MACE-MPA-0 (machine-learned potential) run on ordered InP0.25As0.75 (Pmm2) (remark: without LO-TO splitting) finished: ω_max(Γ) = 299 cm⁻¹
optB88-vdW run on WReSe4 (P-6m2) finished: average volume per atom = 21 Å³/atom
B3LYP run on Sn3ZnO4 (Pmm2), 45% unlike-species pairs, Pmm2 ordering finished: calculated Eg = 1.7 eV
PBE run on ordered Sn0.4Ge0.3Si0.3 (Imm2) finished: average volume per atom = 27 Å³/atom
PET-OMAD-S+D3(BJ) (machine-learned potential) run on ordered MoS0.5Se1.5 (P3m1), +2.4% strain applied along the [0001] axis finished: average volume per atom = 18 Å³/atom
PET-OMAD-S+D3(BJ) (machine-learned potential) run on InN (indium nitride) finished: average volume per atom = 15 Å³/atom; vs observed: volume = 15.39 Å³/atom (diffraction)
r2SCAN run on Cd2TiSnO6 (R3), (0001) in-plane biaxial strain of +0.8% finished: lattice parameter a = 5.431 Å, unit-cell parameter c = 14.84 Å, ρ = 6.408 g cm⁻³, mean nearest-neighbor separation = 2.035 Å, d_min(O–first shell) = 1.924 Å, maximum distance from O to its first-shell neighbors = 2.407 Å
r2SCAN run on MnTi2ZrO6 (R3) (remark: doubtful) finished: average DOS within approximately ±0.2 eV of the Fermi level = 0.641 states/eV per atom, electron spin polarization in an energy window around EF = 13.51 %
PBE run on Ga2Al2GeO8 (Cm), -2% strain applied along the [001] axis finished: calculated smallest valence-to-conduction band gap at the same k-point = 3.039 eV
MACE-MPA-0 (machine-learned potential) run on SrZrO3 (strontium zirconate) (R3m) finished: E − E(Amm2) = 0.69 meV/atom
PBEsol+D3(BJ) run on Se (selenium) (C2/m), 4.5 GPa (remark: doubtful) finished: average DOS within approximately ±0.2 eV of the Fermi level = 0.124 states/eV per atom
LDA run on CuCoS2 (P-6m2) (remark: doubtful: it includes the strain energy of another functional's geometry) finished: E_form = -0.2 eV per atom
PBEsol run on Ba2TiSnO6 (P4/mmm) finished: average volume per atom = 13 Å³/atom
PBEsol run on LiInPI (R3m) finished: electron effective mass m* = 0.40 m₀
PBE run on Re (rhenium) (P6_3/mmc), +3% uniaxial deformation along [0001], cell otherwise fixed (remark: without LO-TO splitting) finished: ω_max(Γ) = 151 cm⁻¹
PBE run on ordered In0.5Ga0.5P0.625As0.375 (Cm), +1.6% strain applied along the [010] axis finished: average volume per atom = 25 Å³/atom
PBE run on W2Al (P42/mnm) finished: average DOS within approximately ±0.4 eV of the Fermi level = 0.529 states/eV per atom, isotropic shear modulus μ (Hill approximation) = 122.2 GPa, E_VRH = 312.5 GPa, elastic constant C11 = 418.9 GPa, elastic constant C12 = 173.4 GPa, elastic constant C13 = 112.5 GPa
PBEsol run on TlSr2AsCl2 (P-6m2), on the lattice of KSr2AsCl2 finished: average DOS within approximately ±0.2 eV of the Fermi level = 0.487 states/eV per atom
PBE run on CoNi3Si4 (R3) finished: lattice parameter a = 6.370 Å, unit-cell parameter c = 7.740 Å, ρ = 6.362 g cm⁻³, mean nearest-neighbor separation = 2.358 Å
SCAN run on TaNb3Si3Ge (Pm), +2.4% uniaxial strain along [001] finished: average DOS within approximately ±0.2 eV of the Fermi level = 0.411 states/eV per atom
PBEsol run on Ag4Cu5Sn2Sb (Cm), (001) in-plane biaxial strain of -3% finished: maximum distance from Sb to its first-shell neighbors = 2.887 Å, perpendicular strain ε⊥ along the (001) normal = 4.610 %
PBE run on InGaCdO4 (R3m) finished: E_form = -1.5 eV per atom
HSE06 run on InGa2As3 (Imm2), 1.5 GPa finished: calculated smallest valence-to-conduction band gap at the same k-point = 1.105 eV
PET-OMat-S (machine-learned potential) run on HfSi4C5 (P3m1) finished: average volume per atom = 12 Å³/atom